Computed values

DFT (LDA) gives tetragonal ordered Hf₀.₅Ti₀.₅IrAgGa (space group P4̄m2, #115) a density of states N(E) averaged over approximately EF ± 0.2 eV of 0.694 states/eV per atom.
LAK gives Heusler FeCo₂Ge (+2.4% uniaxial deformation along [110], cell otherwise fixed) a density of states N(E) averaged over approximately EF ± 0.2 eV of 0.150 states/eV per atom, a degree of spin polarisation around EF of 98.17 % and a largest atomic spin magnetic moment of 3.143 Bohr magnetons.
DFT-PBEsol gives B2 MnPd ((110) in-plane biaxial strain of +2%, no out-of-plane cell relaxation) (remark: not the ground state) a density of states N(E) averaged over approximately EF ± 0.2 eV of 0.568 states/eV per atom, a degree of spin polarisation around EF of -51.74 %, a largest atomic spin magnetic moment of 4.005 Bohr magnetons, an energy relative to the unstrained structure of 11.87 meV per atom and an average in-plane normal stress (+ tensile, − compressive) of 6.222 GPa. In the lab, unstrained MnPd (CuAuI type, P4/mmm) shows an ordered moment of 4.4 μB (for Mn, 298 K, neutron diffraction).
DFT (LDA) predicts that rhombohedral ordered LiPbP₀.₅Sb₀.₅ (space group R3m, #160) has a density of states N(E) averaged over approximately EF ± 0.2 eV of 0.264 states/eV per atom.
PBEsol+SOC gives hexagonal Sc₆RhP₂ (space group P6̄2m, #189) a density of states N(E) averaged over approximately EF ± 0.2 eV of 1.364 states/eV per atom.
HISS predicts that cubic Mg₃Sr (space group Fm3̄m, #225) has a density of states N(E) averaged over approximately EF ± 0.2 eV of 0.492 states/eV per atom and a mean magnitude of the group velocity on the Fermi surface of 7.156 10⁵ m/s.
DFT-HSE06 predicts that NiMgGa (space group Amm2) (remark: doubtful: the k-mesh, or the interpolation on it, may be too coarse) has a density of states N(E) averaged over approximately EF ± 0.2 eV of 0.358 states/eV per atom.
OFR2 gives trigonal HfNbN₂ (space group P3̄m1, #164) (using the HfZrN₂ cell parameters) a density of states N(E) averaged over approximately EF ± 0.2 eV of 0.215 states/eV per atom.
DFT-r2SCAN gives PtGe2 (space group Pnnm) (+1% biaxial strain in the (001) plane) a density of states N(E) averaged over approximately EF ± 0.2 eV of 0.358 states/eV per atom, an energy relative to the unstrained structure of 2.669 meV per atom and an average in-plane normal stress (+ tensile, − compressive) of 2.527 GPa.
LDA (VWN) gives PdInSb (space group Fmmm) (on the lattice of AgInSb) a density of states N(E) averaged over approximately EF ± 0.2 eV of 0.446 states/eV per atom.
DFT-HSE06 predicts that orthorhombic AgAuSn₈ (space group C222, #21) ((100) in-plane biaxial strain of +2%, no out-of-plane cell relaxation) (remark: doubtful) has a density of states N(E) averaged over approximately EF ± 0.2 eV of 0.420 states/eV per atom and an energy relative to the unstrained structure of 7.405 meV per atom.
DFT (LDA) gives rhombohedral Zn (space group R3̄m, #166) a density of states N(E) averaged over approximately EF ± 0.2 eV of 0.270 states/eV per atom and a mean magnitude of the group velocity on the Fermi surface of 13.11 10⁵ m/s.
DFT-HSE06 gives tetragonal Mg₄RhAu (space group P4/mmm, #123) a density of states N(E) averaged over approximately EF ± 0.2 eV of 0.203 states/eV per atom.
DFT-r2SCAN predicts that orthorhombic Mo₃Al₅ (space group Cmmm, #65) (using the Ta₃Al₅ cell parameters) has a density of states N(E) averaged over approximately EF ± 0.2 eV of 0.736 states/eV per atom.
DFT-PBEsol gives tetragonal Si₂CGe (space group P4̄m2, #115) (-1% uniaxial strain parallel to [100]) a density of states N(E) averaged over approximately EF ± 0.2 eV of 0.135 states/eV per atom, an energy relative to the unstrained structure of 0.429 meV per atom and a uniaxial normal stress (compression negative) of -0.916 GPa.
DFT-r2SCAN gives tetragonal BaCdAu₂Ga (space group I4̄m2, #119) a density of states N(E) averaged over approximately EF ± 0.2 eV of 0.491 states/eV per atom, a ħω_p (directional average) of 4.792 eV, a Drude plasma frequency for light polarized in the basal plane of 5.314 eV, a Drude plasma energy ħω_p along the c axis of 3.524 eV, a product of resistivity and electron mean free path, averaged over directions of 15.85 10⁻¹⁶ Ω m² and an in-plane ρ0 × λ (⊥ c) of 12.74 10⁻¹⁶ Ω m².
optB86b-vdW gives tetragonal LaMn₂Si₂ (space group I4/mmm, #139) a density of states N(E) averaged over approximately EF ± 0.2 eV of 0.626 states/eV per atom, a degree of spin polarisation around EF of -8.30 % and a largest atomic spin magnetic moment of 1.808 Bohr magnetons. As measured, LaMn2Si2 (I4/mmm) has an ordered moment of 2.74 μB (for Mn, 4.2 K, neutron powder diffraction).
PBEsol+SOC predicts that rhombohedral BaSrZnGe (space group R3m, #160) has a density of states N(E) averaged over approximately EF ± 0.2 eV of 0.508 states/eV per atom and a mean magnitude of the group velocity on the Fermi surface of 2.604 10⁵ m/s.
DFT (LDA) predicts that tetragonal Ba₂RuRhGe₂ (space group P4̄m2, #115) (+1% uniaxial strain parallel to [100]) has a density of states N(E) averaged over approximately EF ± 0.2 eV of 0.599 states/eV per atom, an energy relative to the unstrained structure of 0.754 meV per atom and a uniaxial normal stress (compression negative) of 1.064 GPa.
r2SCAN+D3(BJ) gives tetragonal Pt₄NbV₃ (space group I4/mmm, #139) a density of states N(E) averaged over approximately EF ± 0.2 eV of 0.596 states/eV per atom.
DFT-HSE06 predicts that tetragonal ScLi₂Sb (space group P4/mmm, #123) has a density of states N(E) averaged over approximately EF ± 0.2 eV of 0.191 states/eV per atom and a mean magnitude of the group velocity on the Fermi surface of 4.598 10⁵ m/s.
DFT-r2SCAN gives Sc2TeSe (space group R3m) a density of states N(E) averaged over approximately EF ± 0.2 eV of 0.267 states/eV per atom, a mean magnitude of the group velocity on the Fermi surface of 2.508 10⁵ m/s and an energy difference ΔE with respect to the P63/mmc phase of 42.55 meV per atom.
AM05 gives tetragonal WNbMoAl (space group P4mm, #99) (using the TiNbMoAl cell parameters) a density of states N(E) averaged over approximately EF ± 0.2 eV of 0.946 states/eV per atom and a mean magnitude of the group velocity on the Fermi surface of 2.838 10⁵ m/s.
SG4 gives rhombohedral Lu₅C (space group R3̄m, #166) (using the Sc₅C cell parameters) a density of states N(E) averaged over approximately EF ± 0.2 eV of 0.919 states/eV per atom.